{"compound": "ordered Si0.5Ge0.5", "space_group": "P-6m2", "system": "-0.8% uniaxial strain along [11-20]", "method": "Tersoff (force field)", "remark": "without LO-TO splitting", "highest zone-center phonon [cm-1]": 513, "experiment": "Si0.5Ge0.5 (diamond-type random alloy, Fd-3m): highest zone-centre phonon = 490 cm⁻¹ (film, 300 K, Raman scattering)"}
{"compound": "wurtzite CdTe", "space_group": "P63mc", "method": "WC", "remark": "without LO-TO splitting", "highest zone-center phonon [cm-1]": 156, "experiment": "CdTe (F-43m): highest zone-centre phonon = 141 cm⁻¹ (Raman scattering)"}
{"compound": "GaScO3", "space_group": "R-3", "method": "PBEsol", "remark": "without LO-TO splitting", "highest zone-center phonon [cm-1]": 658}
{"compound": "YSc2N3", "space_group": "P-3m1", "system": "-2.4% biaxial strain in the (0001) plane, other dimensions held", "method": "MACE-MPA-0+D3(BJ) (machine-learned potential)", "remark": "without LO-TO splitting", "highest zone-center phonon [cm-1]": 680}
{"compound": "InTe", "system": "isolated sheet", "method": "PBE", "remark": "without LO-TO splitting", "highest zone-center phonon [cm-1]": 195}
{"compound": "rock-salt HfC", "space_group": "Fm-3m", "method": "LDA", "remark": "without LO-TO splitting", "highest zone-center phonon [cm-1]": 457}
{"compound": "delafossite CuInO2", "space_group": "R-3m", "system": "-0.8% biaxial strain in the (11-20) plane", "method": "PBEsol", "remark": "without LO-TO splitting", "highest zone-center phonon [cm-1]": 669, "experiment": "unstrained CuInO2 (3-layer polytype, R-3m): highest zone-centre phonon = 678 cm⁻¹ (powder, Raman)"}
{"compound": "cubic CsPbBr3", "system": "+3% uniaxial strain along [110]", "method": "PBEsol", "remark": "without LO-TO splitting", "highest zone-center phonon [cm-1]": 102}
{"compound": "CuAu-ordered In0.5Ga0.5Sb", "space_group": "P-4m2", "system": "+1.6% uniaxial strain along [100]", "method": "PBEsol", "remark": "without LO-TO splitting", "highest zone-center phonon [cm-1]": 202}
{"compound": "2H-GaSb", "system": "-0.5% biaxial strain in the (0001) plane", "method": "PBEsol", "remark": "without LO-TO splitting", "highest zone-center phonon [cm-1]": 224, "experiment": "unstrained GaSb (zinc blende, F-43m): highest zone-centre phonon = 225.6 cm⁻¹ (Raman scattering)"}
{"compound": "Nb3AsP2", "space_group": "Cc", "method": "PBEsol", "remark": "without LO-TO splitting", "highest zone-center phonon [cm-1]": 399}
{"compound": "MoSTe", "space_group": "R3m", "method": "LDA", "remark": "without LO-TO splitting", "highest zone-center phonon [cm-1]": 419}
{"compound": "NbAs2", "space_group": "I4/mmm", "system": "on the lattice of NbSi2", "method": "SevenNet-l3i5 (machine-learned potential)", "remark": "without LO-TO splitting", "highest zone-center phonon [cm-1]": 284, "experiment": "unstrained NbAs2 (monoclinic, C2/m): highest zone-centre phonon = 300 cm⁻¹ (single crystal, 10 K, polarized Raman scattering)"}
{"compound": "Li3SbTe3S", "space_group": "R3m", "method": "PBE", "remark": "without LO-TO splitting", "highest zone-center phonon [cm-1]": 375}
{"compound": "SnPbSi6", "space_group": "P-42m", "method": "SevenNet-l3i5 (machine-learned potential)", "remark": "without LO-TO splitting", "highest zone-center phonon [cm-1]": 430}
{"compound": "AuZr2", "space_group": "I4/mmm", "method": "SevenNet-0 (machine-learned potential)", "remark": "without LO-TO splitting", "highest zone-center phonon [cm-1]": 191}
{"compound": "Heusler LiAg2In", "space_group": "Fm-3m", "method": "PBE", "remark": "without LO-TO splitting", "highest zone-center phonon [cm-1]": 278}
{"compound": "cubic Laves phase ZrW2", "system": "-3.6% biaxial strain in the (001) plane", "method": "r²SCAN", "remark": "without LO-TO splitting", "highest zone-center phonon [cm-1]": 280}
{"compound": "Ca2SnO4", "space_group": "Pbam", "system": "-1.5% uniaxial strain along [001]", "method": "PET-MAD-S 1.6+D3(BJ) (machine-learned potential)", "remark": "without LO-TO splitting", "highest zone-center phonon [cm-1]": 613}
{"compound": "In2GaAs3", "space_group": "I-4m2", "system": "-1.2% biaxial strain in the (001) plane", "method": "PBEsol", "remark": "without LO-TO splitting", "highest zone-center phonon [cm-1]": 244}
{"compound": "LiAlPtSn", "space_group": "F-43m", "method": "PBEsol", "remark": "without LO-TO splitting", "highest zone-center phonon [cm-1]": 335}
{"compound": "L10 FeNi", "system": "-3% uniaxial strain along [110]", "method": "PET-OMat-S (machine-learned potential)", "remark": "without LO-TO splitting", "highest zone-center phonon [cm-1]": 286}
{"compound": "Ba2NbTiO6", "space_group": "P4/mmm", "method": "MACE-MPA-0 (machine-learned potential)", "remark": "without LO-TO splitting", "highest zone-center phonon [cm-1]": 463}
{"compound": "Ti3VC4", "space_group": "Pm-3m", "method": "PBEsol", "remark": "without LO-TO splitting", "highest zone-center phonon [cm-1]": 622}